DFT results

Compound; Space group; System; Method; Remark; Result; experiment
cubic SrTiO3; -; external pressure of 20 GPa; GGA-PBEsol; -; atomic volume 10.8 Å3/atom; SrTiO3 (Pm-3m) at ambient pressure: volume = 11.91 Å³/atom (diffraction)
Sr2MnCoO6; No. 123; strained +1.8% in shear between [100] and [001]; GGA-PBE; -; "average nearest-neighbour interatomic distance 2.063 angstrom; smallest first-neighbour distance of cobalt 1.902 angstrom; maximum first-shell bond length around cobalt 1.991 angstrom"; -
NbSTe; -; sheet; GGA-PBE; doubtful; workfunction 4.96 eV; -
trigonal Te; -; -; HSE06@PBE; -; computed energy gap 0.53 eV; band gap = 0.33 eV (298 K)
IrNiGeSi; No. 26; +2.4% uniaxial deformation along [001]; r²SCAN; -; "maximum first-shell bond length around germanium 2.783 angstrom; mean transverse normal strain -0.993 %"; -
GaAl5P6; No. 6; -; LDA; doubtful: it includes the strain energy of another functional's geometry; enthalpy of formation -0.57 eV/atom; -
AuGaAl2Sb4; No. 8; -; r²SCAN; -; density of states within about 0.2 eV of the Fermi energy 0.374 states/eV per atom; -
PtCu4Al5; No. 12; -; GGA-PBE; -; "ρ_calc 6.671 g/cm³; average nearest-neighbour interatomic distance 2.486 angstrom; a 12.26 angstrom; lattice parameter b 4.106 angstrom; length of lattice vector c 6.939 angstrom; interaxial angle β in the conventional cell 123.7 deg"; -
TiTaRu2; P4/mmm; -; PET-OMat-S (machine-learned potential); -; "elastic modulus C44 82.10 GPa; Poisson's ratio (Hill) 0.353; longitudinal sound velocity vl (polycrystalline) 5.254 km s⁻¹; vt (polycrystal) 2.507 km s⁻¹; Debye temperature ΘD from the average sound velocity 338.4 K"; -
CsSnI2Br perovskite; No. 123; +1% uniaxial deformation along [100]; PET-OMat-S (machine-learned potential); -; "E_strain 0.506 meV/atom; tension-positive uniaxial stress 0.345 GPa"; -
InAl3N4; P3m1; at 8 GPa; GGA-PBEsol; -; "a 3.162 angstrom; length of lattice vector c 10.33 angstrom; ρ_calc 4.677 g/cm³; average nearest-neighbour interatomic distance 1.890 angstrom; smallest first-neighbour distance of nitrogen 1.849 angstrom; maximum first-shell bond length around nitrogen 2.150 angstrom"; -
Ti2Ag; No. 139; -; EAM (force field); without LO-TO splitting; maximum zone-center phonon frequency (no LO-TO splitting) 242 cm⁻¹; -